Formula & Space group & System & Functional & Remark & Result & lab value \\
\hline
YLuSi₂O₇ & C2, no. 5 & +1.6% biaxial strain in the (001) plane, other dimensions held & PBE & - & energy relative to the unstrained cell 6.136 meV/atom; mean in-plane stress, positive in tension 4.917 GPa & - \\
Mg₂Cd₂ZnHgTe₆ & C2, no. 5 & -0.5% biaxial strain in the (100) plane & r2SCAN & - & volume 33 Å³ per atom & - \\
Sc₂GaN₃ & Immm, no. 71 & on the lattice of Sc2InN3 & PBEsol & - & computed smallest direct gap 1.582 eV & - \\
Sr2TiRuO6 & I4/m & +1.2% biaxial strain in the (001) plane & SevenNet-0 (machine-learned potential) & - & energy relative to the unstrained cell 2.514 meV/atom; mean in-plane stress, positive in tension 2.672 GPa & - \\
MoSSe & - & freestanding sheet, +3.6% uniaxial strain along a shortest lattice vector, other dimensions held & WC & - & computed smallest direct gap 1.398 eV & - \\
perovskite cesium cadmium fluoride & - & on the lattice of CsHgF3 & HSE06 & - & computed band gap 5.2 eV & - \\
BeSiN₂ (beryllium silicon nitride) & P3m1, no. 156 & - & PET-OMat-S (machine-learned potential) & - & formation energy -1.1 eV per atom & - \\
fcc nickel & - & - & PET-OMat-S (machine-learned potential) & - & longitudinal speed of sound in a polycrystal 6.042 km/s; transverse speed of sound in a polycrystal 3.205 km/s; elastic Debye temperature 482.9 K & longitudinal speed of sound = 5600 m/s, or 5.6 km/s (298 K), transverse speed of sound = 2.96 km/s (polycrystal, 293 K), Debye temperature = 440 K (calorimetric) \\
PtCu₅ & C2/m, no. 12 & +1% uniaxial strain along [001] & PBEsol & - & volume 12 Å³ per atom & - \\
Sc₅YN₆ & P4/mmm, no. 123 & - & PBEsol & - & bulk modulus 200 GPa & - \\
RbLiTa2O6 & P4/mmm & - & PBEsol & - & lowest optical phonon at the zone centre (negative if imaginary) -206.1 cm⁻¹ & - \\
Sr₂LuIn & Fm3̄m, no. 225 & - & PBEsol & - & volume 34 Å³ per atom & - \\
hexagonal tantalum disilicide & - & - & WC & - & volume 14 Å³ per atom & volume = 14.47 Å³/atom (diffraction) \\
Cs₆OCl₄ & R3̄c, no. 167 & +1% uniaxial strain along [0001] & r2SCAN & - & volume 39 Å³ per atom & unstrained Cs6OCl4 (R-3c): volume = 38.18 Å³/atom (diffraction) \\
In₂GaP₃ & P3m1, no. 156 & - & PBEsol & - & formation energy -0.2 eV per atom & - \\
ordered Si₀.₅Ge₀.₅ & Pmma, no. 51 & +2% biaxial strain in the (010) plane & Tersoff (force field) & - & energy relative to the unstrained cell 9.688 meV/atom; mean in-plane stress, positive in tension 3.543 GPa & - \\
WHfCN & R3m, no. 160 & - & MACE-MPA-0 (machine-learned potential) & - & volume 11 Å³ per atom & - \\
fcc gold & - & - & SevenNet-0 (machine-learned potential) & - & longitudinal speed of sound in a polycrystal 2.840 km/s; transverse speed of sound in a polycrystal 0.665 km/s; elastic Debye temperature 86.07 K & longitudinal speed of sound = 3240 m/s (293 K, hard-drawn), transverse speed of sound = 1200 m/s (293 K, hard-drawn), Debye temperature = 178 K (fcc, 298 K, calorimetric) \\
ordered Sn₀.₂₅Ge₀.₇₅O₂ & Immm, no. 71 & - & HSE06 & - & computed smallest direct gap 2.651 eV & - \\
Mo2N & I41/amd & +2% uniaxial strain along [001], other dimensions held & CHGNet 0.3.0 (machine-learned potential) & - & energy relative to the unstrained cell 5.169 meV/atom; uniaxial stress, positive in tension 5.944 GPa & - \\
Cd₆SeTe₅ & P2/m, no. 10 & - & r2SCAN & - & density 6.960 g/cm³; mean distance to the nearest neighbour 2.897 Å; lattice constant a 7.454 Å; lattice constant b 4.247 Å; lattice constant c 10.49 Å; β of the conventional cell 90.21 ° & - \\
BaMg₄La & F4̄3m, no. 216 & - & PET-MAD-S 1.6 (machine-learned potential) & - & volume 31 Å³ per atom & - \\
NiCu & Cmmm & - & PET-OMat-S (machine-learned potential) & - & formation energy 0.1 eV per atom & - \\
CuAu-ordered In₀.₅Ga₀.₅P & - & - & PBEsol & doubtful & Poisson's ratio (Hill average) 0.270 & - \\
La₂ScAlO₆ & I4/m, no. 87 & - & HSE06 & - & computed smallest direct gap 4.950 eV & - \\
Ga₂AlP₃ & P3m1, no. 156 & -2% uniaxial strain along [0001] & PBEsol & - & lattice constant a 3.869 Å; lattice constant c 9.247 Å; density 3.593 g/cm³; mean distance to the nearest neighbour 2.336 Å; shortest distance from Al to its first shell of neighbours 2.341 Å; longest distance from Al to its first shell of neighbours 2.355 Å & - \\
HfFe6Si6 & P6/mmm & - & PBEsol & not the ground state & magnetic moment 0.5 μB per atom & - \\
CaMg₇Sn₄ & P4̄3m, no. 215 & - & PET-OMAD-S+D3(BJ) (machine-learned potential) & - & bulk modulus 45 GPa & - \\
B₃N₂P & Cm, no. 8 & - & GFN1-xTB (tight binding) & doubtful & electron effective mass 2.23 electron masses & - \\
HfZrO4 & Pmmn & +6.75% shear strain between [100] and [001] & HSE06@PBE & - & computed smallest direct gap 6.324 eV & - \\
LiNbS₃ & P4mm, no. 99 & - & PBEsol & - & density 2.700 g/cm³; mean distance to the nearest neighbour 2.327 Å; lattice constant a 4.693 Å; lattice constant c 5.474 Å; mean distance from the S site to its first shell of neighbours 2.417 Å & - \\
zinc-blende ZnSe & - & -1% uniaxial strain along [111] & MACE-MPA-0 (machine-learned potential) & - & energy relative to the unstrained cell 0.689 meV/atom; uniaxial stress, positive in tension -0.923 GPa & - \\